Crystal	Space group	Case	Method	Remark	Result	experiment
tetragonal MgScHf	I4mm, #107	-	LDA	-	volume 21.3 Å³ per atom	-
tetragonal PdIn<sub>4</sub>	I4<sub>1</sub>/a, #88	-	PET-OMat-S (machine-learned potential)	-	volume 24.9 Å³ per atom	-
orthorhombic C<sub>2</sub>N<sub>2</sub>Se<sub>3</sub>	Pnma, #62	-	r2SCAN+D4	doubtful: it includes the strain energy of another functional's geometry	energy of formation 0.44 eV per atom	-
tetragonal NdPt<sub>2</sub>SiGe	I4mm, #107	-	optB88-vdW+U+SOC	-	net moment 0.61 μB per atom	-
monoclinic HfAsO<sub>4</sub>F	C2/m, #12	-	HSE06	-	energy of formation -2.57 eV per atom	-
rhombohedral Sc<sub>2</sub>Y<sub>2</sub>GaN<sub>5</sub>	R-3m, #166	-	PBEsol0	-	lowest optical phonon at the zone centre (negative if imaginary) 80.13 cm⁻¹	-
trigonal Nb<sub>2</sub>SnSSe<sub>5</sub>	P3m1, #156	-	rev-vdW-DF2	-	energy of formation -0.67 eV per atom	-
orthorhombic Zn<sub>2</sub>Ga<sub>3</sub>AlIn<sub>2</sub>	Immm, #71	-	LDA	-	volume 18.1 Å³ per atom	-
tilasite (CaMgAsO<sub>4</sub>F)	-	-	HSE06	-	mean electron mass 0.47 electron masses	-
Ti2Pt2In	P4/mbm	-	LDA	-	volume 16.3 Å³ per atom	-
tetragonal YLuIn<sub>2</sub>Al<sub>4</sub>	P4/mmm, #123	-	r2SCAN	without LO-TO splitting	top optical phonon 274 cm⁻¹	-
monoclinic Sb<sub>2</sub>AsTe	C2/m, #12	shear strain of +4.5% between the [010] and [100] directions	r2SCAN	-	density of states within about 0.4 eV of the Fermi level 0.536 states/eV per atom; energy relative to the unstrained cell 3.448 meV/atom; shear stress 0.943 GPa	-
TiTaRu2Al4	P4mm	-	PET-OMat-S (machine-learned potential)	-	elastic constant C44 50.87 GPa; Poisson's ratio (Hill average) 0.295; longitudinal speed of sound in a polycrystal 5.255 km/s; transverse speed of sound in a polycrystal 2.831 km/s; elastic Debye temperature 374.1 K	-
NbCo2	P63/mmc	+0.8% biaxial strain in the (0001) plane	HSE06	-	net moment 1.41 μB per atom	-
face-centered cubic Ar	-	ε<sub>biax</sub> = +1.6% in the (111) plane, all other strains zero	HSE06+D3	-	computed band gap 10.16 eV	unstrained Ar (Fm-3m): band gap 14.2 eV (exciton series limit in absorption and reflection)
orthorhombic BaIn<sub>2</sub>	Imma, #74	-	HSE06	-	volume 32.6 Å³ per atom	-
FeCo9Pd2	P3m1	on the lattice of FeCo9Ni2	HSE03	doubtful: the cell isn't fully relaxed	density of states within about 0.4 eV of the Fermi level 0.454 states/eV per atom; spin polarisation near the Fermi level -49.08 %; largest spin moment on one atom 3.152 μB	-
Ba2AuCuAs2	P-6m2	-	OFR2	-	computed band gap 0.00 eV	-
triclinic TiGeSe<sub>4</sub>O<sub>12</sub>	P-1, #2	-	HSE06+BSE	-	binding energy of the lowest direct exciton 1.368 eV; energy of the lowest bright exciton 3.345 eV; refractive index at 589 nm with excitons 2.045	-
tetragonal Sc<sub>4</sub>FeIr	P4/mmm, #123	-	PBEsol	-	volume 18.9 Å³ per atom	-
tetragonal MgAc<sub>2</sub>O<sub>4</sub>	I4/mmm, #139	-	N12	-	elastic Debye temperature 408.6 K	-
Cd2Sn2HgTe5	P-1	P-1 order with 44% unlike pairs	r2SCAN	-	computed band gap 0.00 eV	-
C10H12O8	P-1	at 1 GPa	HSE06+BSE	-	binding energy of the lowest direct exciton 2.478 eV; energy of the lowest bright exciton 3.009 eV	-
triclinic La<sub>4</sub>Y<sub>3</sub>AlO<sub>12</sub>	P-1, #2	-	r2SCAN	-	longest distance from Al to its first shell of neighbours 2.028 Å	-
trigonal GeP<sub>2</sub>O<sub>6</sub>F<sub>2</sub>	P-3, #147	-	r2SCAN+D3(BJ)	-	computed band gap 6.00 eV	-
Pb4GaTaO8	Cmmm	on the lattice of Ba4GaTaO8	MS0	-	computed band gap 2.10 eV	-
monoclinic Bi<sub>3</sub>SbSeTe<sub>5</sub>	Pm, #6	+1% isotropic strain within the (001) plane	GFN1-xTB (tight binding)	-	energy relative to the unstrained cell 1.101 meV/atom; mean in-plane stress, positive in tension 0.601 GPa	-
trigonal K<sub>2</sub>NaTa<sub>3</sub>O<sub>9</sub>	P-3m1, #164	-2.4% isotropic strain within the (0001) plane	HSE06	-	strain normal to the (0001) plane 2.108 %	-
rhombohedral MgZnSSe	R3m, #160	-	r2SCAN+SOC	-	mean electron mass 0.20 electron masses	-
tetragonal ZnTl<sub>2</sub>CdF<sub>6</sub>	P4/mmm, #123	at 3 GPa	HSE06	-	lattice constant a 4.290 Å; lattice constant c 8.446 Å; density 7.485 g/cm³; mean distance to the nearest neighbour 2.245 Å; mean distance from the Zn site to its 6 nearest neighbours 2.080 Å	-
tetragonal GdScSi	I4/mmm, #139	+1.5% isotropic strain within the (001) plane	PBEsol	-	strain normal to the (001) plane -0.690 %	-
RuSi	P4/nmm	-	PBEsol+DMFT	-	largest lasting moment of a d shell in the paramagnet 0.090 μB; largest instantaneous moment of a d shell 1.442 μB; mass enhancement of the quasiparticles 1.140	-